1. HfZr2Mg3 (I4/mmm), -3% biaxial strain in the (110) plane: DFT (r2SCAN) out-of-plane strain normal to (110) 5.058 %
2. ZrHgS2 (R-3m): PET-OMAD-S (machine-learned potential) (remark: without LO-TO splitting) maximum zone-center phonon frequency (no LO-TO splitting) 340 cm-1
3. Nb11Ta (Cmmm): DFT-PBEsol average volume per atom 17.5 Å³ per atom
4. orthorhombic perovskite magnesium titanate (Pnma): DFT-PBEsol average volume per atom 9.8 Å³ per atom; vs lab value: MgTiO3 (R-3): volume 10.26 Å³/atom (diffraction)